According to DFT-HSE06, NbAsO5 (P4/n) has a calculated direct gap Eg,dir of 5.060 eV.
According to MACE-MPA-0 (machine-learned potential), NbRuZn (P63/mmc) has a volume of 15.1 Å³ per atom.
At the DFT-r2SCAN level, Ba2In2O6Sr (C2/m, no. 12) shows a volume of 19.0 Å³ per atom.
According to r²SCAN+SOC, CaAuLi (Imm2) (at 4.5 GPa) has an electronic DOS in a window of about ±0.2 eV centered on the Fermi energy of 0.437 states/eV per atom.
At the DD-PBE0 level, MgSe2 (Pnnm, no. 58) shows a calculated energy band gap of 1.92 eV.
At the DFT-r2SCAN level, CdMgSSe2Zn (Cc, no. 9) (uniaxial strain ε = -0.75% along [010]) (remark: without LO-TO splitting) shows a highest-frequency Γ mode without LO–TO splitting of 343 cm⁻¹.
At the DFT-PBEsol level, Al2Cu2Rh (P3m1, no. 156) shows a calculated energy band gap of 0.00 eV.
At the DFT-PBEsol level, Hg2Zn2S3Se (P3m1) shows a lowest optical-branch frequency at the BZ center (negative for an imaginary mode) of 16.89 cm⁻¹.
According to DFT-PBEsol, AuIn2IrMg4 (P-6m2, no. 187) has an electronic DOS in a window of about ±0.2 eV centered on the Fermi energy of 0.362 states/eV per atom, a Hill shear modulus of 30.72 GPa, an E_VRH of 81.89 GPa, a C11 of 144.4 GPa, a C12 of 97.15 GPa and a C13 of 37.13 GPa.
At the DFT-r2SCAN level, Pt2ScSrZn (F222, no. 22) shows a length of lattice vector a of 5.959 Å, a unit-cell parameter b of 5.967 Å, a unit cell dimension c of 11.93 Å, a density ρ of 9.213 g/cm³, a mean nearest-neighbour (NN) spacing of 2.787 Å and an average distance from Sc to its 8 nearest neighbors of 2.824 Å.
At the DFT-HSE06 level, LiCaN (P42/mmc) shows a calculated energy band gap of 2.05 eV.
According to PET-MAD-S 1.6 (machine-learned potential), AgAu3Pd6Sn2 (Cm, no. 8) has a volume of 16.7 Å³ per atom.
At the MS1 level, InScZr (P63/mmc, no. 194) shows an electronic DOS in a window of about ±0.2 eV centered on the Fermi energy of 1.391 states/eV per atom.
At the SCAN level, MgNi2Si2Y (P-3m1, no. 164) shows a volume of 15.4 Å³ per atom.
According to DFT-PBEsol, AuCu3Li2 (P4/mmm, no. 123) has a volume of 13.0 Å³ per atom.
According to DFT-r2SCAN, CuO (P42/mmc) has a C13 of 140.0 GPa, a C33 of 381.5 GPa, a C44 of 7.67 GPa and a Hill-averaged Poisson ratio of 0.436. Experiment gives CuO (C2/c) a Poisson's ratio of 0.31 (polycrystal, measured elastic data extrapolated to full density).
At the SevenNet-l3i5 (machine-learned potential) level, InAl3P3As (Pmm2) (-0.75% biaxial strain in the (001) plane) shows a volume of 22.7 Å³ per atom.
At the Stillinger-Weber (force field) level, Cd3STe4Zn2 (Imm2, no. 44) shows a bulk modulus of 49 GPa.
According to TPSSh, AsB4NP2 (Cm, no. 8) has a calculated energy band gap of 0.97 eV.
According to DFT-PBEsol, Mg2ZrN2 (P-3m1) has a calculated energy band gap of 0.00 eV.
According to PET-OMat-S (machine-learned potential), AuV (P4/nmm, no. 129) has a lowest optical-branch frequency at the BZ center (negative for an imaginary mode) of 68.64 cm⁻¹.
At the DFT-PBEsol level, AlBaSiZn2 (Fmm2, no. 42) shows a volume of 20.7 Å³ per atom.
At the PBEsol+D3(BJ) level, Al2Ca2Se5 (P-3m1, no. 164) shows a volume of 24.3 Å³ per atom.
According to SG4, GeSi6Sn (Cm, no. 8) has a volume of 21.7 Å³ per atom.